According to SevenNet-l3i5 (machine-learned potential), hexagonal CuIr [P63/mmc, #194] has a V/N of 13.6 Å³/atom.
At the PBE+D3(BJ) level, hexagonal Mo2S3Te [P-6m2, #187] (ordered, space group P3m1, 15% unlike pairs) shows a ΔHf of -0.77 eV/atom.
At the GGA-PBE level, orthorhombic WSnO5 [Pmn21, #31] (-2% (001) biaxial strain) shows a longest center-to-vertex distance in the O coordination polyhedron of 2.136 Å and a strain perpendicular to the (001) plane of 2.373 %.
At the revPBE level, Co3Pt2Ni3 [Pm] (+4.5% uniaxial strain along [010], other dimensions held) shows a net magnetic moment μ of 1.00 μB per atom.
At the GGA-PBEsol level, monoclinic Ni3RuGe3Si [Pm, #6] shows an electronic DOS in a window of about ±0.2 eV centered on the Fermi energy of 0.271 states/eV per atom.
According to PET-OMAD-S (machine-learned potential), tetragonal Be2HgSeTe2 [I-4m2, #119] has a V/N of 23.9 Å³/atom.
At the PET-OMAD-S+D3(BJ) (machine-learned potential) level, trigonal ZrSSe [P3m1, #156] (+2.4% [11-20] uniaxial strain) (remark: without LO-TO splitting) shows a top zone-centre optical mode of 317 1/cm.
According to PET-OMat-S (machine-learned potential), monoclinic AlGaAs2 [P2/m, #10] has a V/N of 24.4 Å³/atom.
According to GGA-PBEsol, κ-AlFe3C has an electronic DOS in a window of about ±0.2 eV centered on the Fermi energy of 1.016 states/eV per atom, a spin polarization around the Fermi energy of -47.43 %, a Hill shear modulus of 109.9 GPa, an aggregate Young's modulus Y (VRH) of 271.3 GPa, a c11 of 437.4 GPa and a c12 of 37.06 GPa.
According to MACE-MPA-0+D3(BJ) (machine-learned potential), tetragonal TiHfSr2O6 [I4/m, #87] (remark: without LO-TO splitting) has a top zone-centre optical mode of 815 1/cm.
At the SevenNet-l3i5 (machine-learned potential) level, monoclinic Sn2Ge5Se7 [C2/m, #12] shows a V/N of 24.4 Å³/atom.
At the DFT-LDA level, a sheet of ZrSn2S3Se3 shows a calculated smallest valence-to-conduction band gap at the same k-point of 0.798 eV.
According to PET-OMAD-S (machine-learned potential), rutile TiO2 [P42/mnm] has a V/N of 10.3 Å³/atom. In experiments on it, the volume is 10.41 Å³/atom (diffraction).
According to GGA-PBEsol, orthorhombic Hf3SrBa2O9 [Amm2, #38] (at the lattice parameters of Ba2SrTi3O9) has a conduction-band effective mass of 0.41 m_0.
According to GFN1-xTB (tight binding), trigonal Ni7CoSi4 [P-3m1, #164] (at p = 10 GPa) has a V/N of 11.3 Å³/atom.
According to MACE-MPA-0 (machine-learned potential), hcp Au [P63/mmc, #194] has a V/N of 18.1 Å³/atom. In experiments on it, the volume is 17.77 Å³/atom (diffraction).